Calculated properties

Formula & Space group & Case & experiment & Theory & Remark & Result \\
\hline
Tl2Mn2O7 & Fd-3m & - & - & r2SCAN & - & D$_{calc}$ 8.63 g/cm^3; formation energy ΔE$_{cp}$ relative to the most competing phases -21 meV atom⁻¹; cohesive energy (E$_{coh}$) 4.25 eV per atom \\
Mg$_3$CdTe$_4$ & Pmn2$_1$, orthorhombic & - & Mg3CdTe4 (alloy, F-43m): band gap 2.8 eV (film) & HSE06+D3 & - & calculated minimum vertical gap between the valence and conduction bands 3.05 eV; calculated band-gap energy (incl. SOC) 2.76 eV; D$_{calc}$ 4.46 g/cm^3; formation energy ΔE$_{cp}$ relative to the most competing phases 54 meV atom⁻¹ \\
Pb$_2$UO$_5$ & C2/c, monoclinic & - & - & HSE06+D3 & - & ΔH$_f$ -2.16 eV per atom \\
Sc5Zr2Ta3Os10 & C2/m & (11-2) surface & - & r2SCAN & - & surface energy σ 3.01 J m-2 \\
Cs$_2$CaSnI$_6$ & P2$_1$/c, monoclinic & (11-1)-oriented surface & - & r2SCAN+rVV10 & - & surface energy σ 0.25 J m-2 \\
ScHf$_4$Ir$_2$Cu$_3$Sn$_2$Ge$_3$ & C2, monoclinic & - & - & r2SCAN & - & D$_{calc}$ 10.45 g/cm^3; formation energy ΔE$_{cp}$ relative to the most competing phases 69 meV atom⁻¹; cohesive energy (E$_{coh}$) 5.51 eV per atom \\
TcSb$_2$ & Pnnm, orthorhombic & - & - & PBEsol & - & average volume per atom 21.8 Å³ per atom \\
Ba$_3$NF$_3$ & P2$_1$/m, monoclinic & - & - & DD-RSH-CAM with spin-orbit coupling & - & calculated energy band gap 3.46 eV \\
NiAs-type IrSb & - & interstitial hydrogen atom (H$_{\mathrm{i}}$) & - & r2SCAN & - & change in total magnetization of the cell upon insertion of one H atom 0.00 Bohr magnetons \\
CaIn$_3$GeN$_5$ & C222$_1$, orthorhombic & - & - & the study of doping limits (r2SCAN, against HSE06's band edges) & - & E$_F$ − E$_V$ at the p-type doping limit 2.18 eV; E$_{CBM}$ − E$_{pin}$ for n-type doping -1.58 eV \\
Y$_{15}$Ga$_3$TeS$_{11}$ & P1, triclinic & (01-1)-oriented surface & - & r2SCAN & - & surface energy σ 0.82 J m-2 \\
Th$_2$ScBi$_2$Se & P-3m1, trigonal & - & - & r2SCAN+rVV10 & - & D$_{calc}$ 9.67 g/cm^3; formation energy ΔE$_{cp}$ relative to the most competing phases 24 meV atom⁻¹; cohesive energy (E$_{coh}$) 5.23 eV per atom; density of states at the Fermi level 0.74 per eV per atom \\
NaLi$_3$Mg$_6$W$_{10}$N$_{20}$ & Pmm2, orthorhombic & - & - & r2SCAN & - & average volume per atom 9.8 Å³ per atom \\
Mg6GaO8 & Fm-3m & - & - & r2SCAN, with the LDA for the positron & - & perfect-crystal positron annihilation lifetime 177 ps \\
Ti$_7$V$_8$BO$_{28}$ & P1, triclinic & - & - & r2SCAN+U & - & average volume per atom 11.5 Å³ per atom \\
Ba$_2$CuInO$_3$Te & P4/nmm, tetragonal & - & - & r2SCAN+rVV10 & - & D$_{calc}$ 6.77 g/cm^3; formation energy ΔE$_{cp}$ relative to the most competing phases 9 meV atom⁻¹; cohesive energy (E$_{coh}$) 4.81 eV per atom \\
RbNa$_2$BiTe$_3$ & P2$_1$3, cubic & (201)-oriented surface & - & r2SCAN+rVV10 & - & surface energy σ 0.37 J m-2 \\
V$_5$N$_6$ & P6$_3$/mcm, hexagonal & - & - & r2SCAN & the magnetic order is undecided & magnetization M 0.09 μB/atom \\
SbAs$_7$S$_6$ & Pm, monoclinic & - & - & r2SCAN+D4 & - & shear elastic modulus 5 GPa; modulus of elasticity 14 GPa \\
ZrZnAsN & Pmmn, orthorhombic & - & - & r2SCAN & - & shear elastic modulus 51 GPa; modulus of elasticity 133 GPa \\
Zn$_2$Si$_5$O$_{12}$ & C2, monoclinic & - & - & r2SCAN & - & magnetization M 0.00 μB/atom \\
Na2LiAl2(PO4)3 & I41/acd & - & - & HSE06 & - & calculated energy band gap 7.69 eV \\
GaAsO4 & P2/c & - & - & r2SCAN+rVV10 & - & DOS effective mass of electrons m$_{de}$ 0.40 mₑ; DOS effective mass m$_d$* for holes 10.35 mₑ; minimum energy separation to the next conduction band for states near the CBM 1.43 eV; effective electron mass m$_n$* in the direction of lowest mass 0.38 mₑ; m*$_e$ along the heaviest axis 0.43 mₑ; energy separation between the CBM and the opposite-spin conduction band edge 0.00 eV \\
NaAl26B54 & P6/mmm & - & - & r2SCAN & - & D$_{calc}$ 3.16 g/cm^3; formation energy ΔE$_{cp}$ relative to the most competing phases 35 meV atom⁻¹; cohesive energy (E$_{coh}$) 5.34 eV per atom; density of states at the Fermi level 0.11 per eV per atom \\
Li$_2$Hf$_3$N$_4$ & R-3m, rhombohedral & - & - & r2SCAN & - & average volume per atom 10.6 Å³ per atom \\
Ca4SnS5 & C2/m & (201) surface & - & r2SCAN & - & surface energy σ 0.45 J m-2 \\
Mn8CoNiPt6 & Cmmm & - & - & r2SCAN & - & magnetization M 0.04 μB/atom \\
CsAgHfTe$_3$ & Cmcm, orthorhombic & - & - & r2SCAN+rVV10 & - & D$_{calc}$ 6.76 g/cm^3; formation energy ΔE$_{cp}$ relative to the most competing phases 38 meV atom⁻¹; cohesive energy (E$_{coh}$) 3.92 eV per atom \\
Ca$_2$Lu$_2$O$_5$ & R-3m, rhombohedral & - & - & r2SCAN+rVV10 & - & ΔH$_f$ -3.52 eV per atom \\
BaTeO3 & P21/m & - & volume 18.76 Å³/atom (diffraction) & r2SCAN & - & average volume per atom 18.8 Å³ per atom \\
Fe2Pd7 & C2/m & (40-3) surface & - & r2SCAN & - & surface energy σ 1.77 J m-2 \\
SrZnPF & P4/nmm, tetragonal & - & - & HSE06 & - & calculated minimum vertical gap between the valence and conduction bands 1.71 eV; calculated band-gap energy (incl. SOC) 1.68 eV \\